First-principles data

formula  symmetry  case  theory  remark  result  experiment
monoclinic BaVI4  P2/m  spins up-up-down  LDA+U  -  net spin moment 0.17 μB/atom  -
triclinic C6H8B2O4  P-1  +2.4% biaxial strain in the (010) plane  r²SCAN+D3(BJ)  -  average volume per atom 8.9 Å³/atom  unstrained C6H8B2O4 (P-1): volume 9.30 Å³/atom (293 K, diffraction)
monoclinic TiSeS4  P2/m  -2.4% biaxial strain in the (100) plane  r²SCAN0  -  photon energy at which the absorption coefficient reaches 10 μm⁻¹ 2.030 eV; R(589 nm) 48.97 %; index of refraction at 589 nm 5.552; extinction coefficient κ (λ = 589 nm) 0.769; index of refraction at 193 nm 1.599; extinction coefficient κ (λ = 193 nm) 3.074  -
tetragonal Zr4Si4Te2SeS  I4mm  -  MACE-MPA-0 (machine-learned potential)  -  average volume per atom 19.8 Å³/atom  -
Rh2Al3  P-3m1  -  HSE  -  average volume per atom 15.2 Å³/atom  -
C14H14N4O6  P-1  -  r²SCAN+D3(BJ)  -  lattice constant b 7.405 angstrom; lattice parameter c 12.36 angstrom; D_calc 1.685 g/cc; average nearest-neighbor distance ⟨dNN⟩ 1.135 angstrom; shortest center-to-vertex distance in the H coordination polyhedron 1.017 angstrom  a = 3.671, b = 7.603, c = 12.478 Å (single crystal, 100 K, single-crystal X-ray diffraction, on the paper's own axes)
cubic caesium hexafluoronickelate(IV)  Fm-3m  -  PET-OMat-S (machine-learned potential)  -  average volume per atom 20.6 Å³/atom  -
monoclinic Ti3SnO8  P2  -  GLLB-SC  doubtful  orientationally averaged effective hole mass (harmonic average) 1.591 m_e  -
tetragonal MgCo4Zn3  P4/mmm  -  GGA-PBEsol  doubtful: it relaxed to a cell whose proportions differ from the given one's by over 8%  net spin moment 0.55 μB/atom  -
cubic Li2CdIn  F-43m  -  r²SCAN  -  average volume per atom 18.9 Å³/atom  -
tetragonal Ti2Co2Cu2GaAl  P-4m2  -  SevenNet-l3i5 (machine-learned potential)  doubtful: it relaxed to a cell whose proportions differ from the given one's by over 8%  ΔEf -0.43 eV/atom  -
Ta2Mo5  R-3m  -1% biaxial strain in the (10-10) plane  PET-OMat-S (machine-learned potential)  -  strain energy Es 3.626 meV/atom; average of the two in-plane principal stresses (tension taken as positive) -3.577 GPa  -
triclinic C6Al2Cl10N2S4  P-1  -1% uniaxial strain along [001]  r²SCAN+D3(BJ)  doubtful  electron band mass 2.09 m_e  -
tetragonal Hf5Al3  I4/mcm  -  PET-OMat-S (machine-learned potential)  -  min. optical phonon freq. at Γ (imag. as negative) 61.31 cm-1  -
orthorhombic Th4N2Bi2SO  C222  -  HSE  -  calculated minimum direct energy gap 0.621 eV  -
cubic Co8TiMn3Ga4  Pm-3m  -  r²SCAN  -  average volume per atom 11.7 Å³/atom  -
triclinic PdCu4Ni2  P-1  -  PBEsol+DMFT  -  calculated band gap Eg 0.00 eV  -
tetragonal FeNiAu2  P4mm  -  DFT-LDA  -  average volume per atom 13.8 Å³/atom  -
B20 cobalt monosilicide  P2_13  -  GGA-PBEsol  -  average volume per atom 10.5 Å³/atom  -
orthorhombic MnO3Cl  Cmc2_1  -  HSE06+D3  -  calculated minimum direct energy gap 3.243 eV  -
scheelite-type calcium wolframate  -  -  HSE  -  calculated minimum direct energy gap 5.743 eV  -
hexagonal MoCu3Co2  P-6m2  -  MACE-MPA-0 (machine-learned potential)  -  ΔEf 0.26 eV/atom  -
orthorhombic Co2PdAl4  Imm2  -  GGA-PBEsol  -  B0 145 GPa  -
MgAg2SnS4  P-42m  -  HSE  -  electron band mass 0.22 m_e  -